| formula | space group | system | method | result | expt. |
|---|---|---|---|---|---|
| BaMg(CO3)2 | R-3c, no. 167 | - | r2SCAN+U, scaled to measurement | Mn²⁺ luminescence energy from r2SCAN+U 1.90 eV | - |
| BiCdO2Br | P21/m | - | r2SCAN+rVV10 | hole effective mass in the heaviest direction 4.18 m_e; VB1–VB2 splitting at the VBM 0.71 eV; smallest splitting between the lowest and next conduction bands near the conduction band minimum 0.98 eV; minimum splitting between the top two valence bands near the VBM 0.44 eV | - |
| La3Si5–Si junction (Sn fraction 3/3 in atomic layer 1, doping density N = 3 × 10²⁰ cm⁻³) | - | - | VASP (PBE) | depth of the Fermi level in the slab's own bands 0.00 eV; log₁₀(n-type contact resistivity ρ_c) -9.32 Ω cm²; log₁₀(p-type contact resistivity ρ_c) -8.57 Ω cm² | - |
| (110) GaP in contact with Pt | - | - | DFT-PBEsol | interface separation work (W_sep) 5.37 J m-2 | - |
| SrNI | C2/m, no. 12 | - | vdW-DF-cx | cell volume per atom 27.9 Å3/atom | - |
| RbPb2F5 | Cccm, no. 66 | - | DFT-r2SCAN | formation energy per atom -2.60 eV per atom | - |
| 12R-PbI2 | R-3m, no. 166 | - | r2SCAN+rVV10 | ρ_calc 6.01 g/cm^3; energy relative to competing phases -732 meV/atom; cohesion energy 2.74 eV per atom | PbI2 (P-3m1): density = 6.207 g/cm³ (specific gravity), cohesive energy = 2.02 eV per atom (heats of formation) |
| LiMo2Ni6 | Immm, no. 71 | - | DFT-r2SCAN | magnetic moment per atom 0.00 μ_B/atom | - |
| alpha-AgAlO2 | - | - | DFT-r2SCAN | cell volume per atom 11.0 Å3/atom | AgAlO2 (P63/mmc): volume = 11.09 Å³/atom (diffraction) |
| ThGe(PO4)2 | P-1 | no spin | DFT-r2SCAN | calculated VBM–CBM gap 4.74 eV | - |
| MnCN2 | R-3m, no. 166 | - | DFT-r2SCAN | ρ_calc 3.46 g/cm^3; energy relative to competing phases 6 meV/atom; cohesion energy 5.41 eV per atom | - |
| SrSeCl | P21/c | - | vdW-DF-cx | magnetic moment per atom 0.00 μ_B/atom | - |
| PrZrGe | I4/mmm, no. 139 | (001) surface plane | RPBE | RPBE E_ads(NH3, molecular) -0.51 eV | - |
| LiInSe2 | R-3m, no. 166 | - | DFT-r2SCAN | formation energy per atom -0.99 eV per atom | - |
| Pt6Sn2P | P-62m | (21-31) surface | DFT-r2SCAN | specific surface energy 0.76 J m-2 | - |
| LaRu2Si2 | I4/mmm, no. 139 | - | DFT-PBE | magnetic moment per atom 0.00 μ_B/atom | - |